DFT results

Crystal	Symmetry	System	Theory	Remark	Result	measured
LiAuSn2	P-3m1	-	PET-OMAD-S (machine-learned potential)	without LO-TO splitting	highest phonon wavenumber at q = 0 (without LO–TO splitting) 385 1/cm	-
rock-salt SnP	Fm-3m	-	r2SCAN	-	V/N 21.4 Å3/atom	-
SrCd2P2	C2/m	-	r²SCANh	-	computed energy gap 1.82 eV	SrCd2P2 (P-3m1): band gap 1.29 eV (a direct gap, at 298 K, by photoluminescence, on a powder)
Zn5SeTe4	I-4	(100) face, 4.7 Å thick film	PBEsol	-	average nearest-neighbour interatomic distance 2.495 Å; height difference between the highest and lowest nuclei in the film 3.985 Å; minimum atomic pair distance r_min 2.413 Å	-
HfZrTiN3	P3m1	neutral vacancy on the zirconium sublattice, 24-site supercell, all Δμ = 0 relative to the elemental phases	PBE	doubtful: it includes the strain energy of another functional's geometry	E_form 2.32 eV	-
HfZrC2	R-3m	-	PBEsol	-	a-axis length 3.280 Å; cell parameter along the c axis 16.07 Å; ρ 9.776 g cm⁻³; average nearest-neighbour interatomic distance 2.313 Å; minimum atomic pair distance r_min 2.308 Å	-
Rb4WSeO6	P3	-	LDA	doubtful	directional harmonic mean hole mass ⟨1/m_h*⟩⁻¹ 1.687 m_e	-
MoAl5	P6_322	(10-10) face, 12.7 Å thick film	r2SCAN	-	mean density of states in a window of roughly ±0.2 eV centred on E_F 0.336 states/eV per atom	-
KNaLi2Se2	P4mm	neutral potassium antisite on the sodium site, 24-site supercell, all Δμ = 0 relative to the elemental phases	AM05	doubtful: it includes the strain energy of another functional's geometry	E_form -0.23 eV	-
Pt2GeSi	Pmma	(100) face, 9.8 Å thick film	vdW-DF	-	mean density of states in a window of roughly ±0.2 eV centred on E_F 0.175 states/eV per atom	-
CdZn4SSe4	Cm	antimony substitutional on zinc (site 1 of 4), 1 in every 12 substituted	RPBE+D3	-	net spin magnetization integrated over the cell 1 Bohr magnetons; max. atomic spin moment m_s 0.236 Bohr magnetons	-
CsRbPdBr3Cl3	C2	-	r2SCAN	doubtful	effective mass of electrons 0.66 m_e	-
BN	P-6m2	sheet, 2 layers	r²SCAN+rVV10	doubtful	IP 6.09 eV	-
V6OsGe	Pm-3	antimony substitutional on germanium, 1 in every 4 substituted	PBE	-	mean density of states in a window of roughly ±0.4 eV centred on E_F 0.929 states/eV per atom	-
Cd2SeTe	P3m1	(11-20) face, 8.9 Å thick film	PBE0@PBE	-	IP 6.44 eV	-
wurtzite ZnO	P6_3mc	(10-10) face, 5.7 Å thick film	PBEsol	-	computed energy gap 1.27 eV	bulk ZnO (P63mc): band gap 3.37 eV (powder, 10 K, photoluminescence)
3R-CuInO2	-	(11-20) face, 10.1 Å thick film	PBEsol+D3	doubtful: it includes the strain energy of another functional's geometry	E_surf 1.18 J m⁻²	-
W4S3Te5	P3m1	neutral vacancy on the tellurium sublattice (site 3 of 5), periodic cell with 48 atoms	rVV10	-	average outward displacement of the defect's nearest neighbors -0.209 Å; maximum host-atom displacement Δr_max 0.255 Å	-
Ga2Al3As4Sb	R3m	(11-20) face, 6.1 Å thick film	PET-OMAD-S (machine-learned potential)	-	E_surf 0.68 J m⁻²	-
CdMgZn2S3Se	Cm	-	PET-OMAD-S (machine-learned potential)	-	V/N 22.1 Å3/atom	-
SrFe2As2	I4/mmm	(101) face, 11.3 Å thick film	r2SCAN	doubtful: it includes the strain energy of another functional's geometry	E_surf 0.38 J m⁻²	-
Nb2WMo2	C2/m	(100) surface, 13.0 Å film	LDA	-	WF 3.52 eV	-
SnGeS2	-	sheet	LDA	-	conduction band minimum below the vacuum level 4.08 eV	-
TiMoSi2	-	slab model of the (100) surface, ca. 8 Å thick, in the ordered crystal's own setting	PBE+rVV10L	-	WF 4.38 eV	-
Al2AsSb	Cm	-	revPBE	doubtful: it includes the strain energy of another functional's geometry	formation energy from the elements -0.32 eV atom⁻¹	-
NiO	Fm-3m	(001) face, 8.4 Å thick film	vdW-DF-cx	not the ground state; doubtful: it includes the strain energy of another functional's geometry	E_surf 1.21 J m⁻²	-
cubic InP	F-43m	-	WC	doubtful: it includes the strain energy of another functional's geometry	formation energy from the elements -0.22 eV atom⁻¹	formation enthalpy -75 kJ/mol (298 K, thermochemical tables)
Li3AsO4	Pmn21	neutral O vacancy (site 1 of 3), 32-atom cell	revPBE+D3(BJ)	-	computed width of the largest electronic gap close to E_F 3.698 eV; computed energy separation between the highest filled and lowest empty states 3.698 eV	-
Ti4NbN5	C2/m	-	rev-vdW-DF2	-	mean density of states in a window of roughly ±0.4 eV centred on E_F 0.441 states/eV per atom	-
4H-SnS2	-	ultrathin sheet, 1 layer thick	HSE06@PBE	-	IP 7.32 eV	SnS2 (P-3m1): ionisation energy 6.44 eV (single crystal, 300 K, slight surface contamination, possible band bending, XPS)
Sc4O3S3	R32	neutral vacancy on the oxygen sublattice, 30-site supercell, all Δμ = 0 relative to the elemental phases	r2SCAN	-	E_form 6.60 eV	-
In2GaAlO6	R-3	(11-20) face, 5.3 Å thick film	HSE06@PBE	-	computed lowest direct band-gap energy E_dir 3.118 eV	-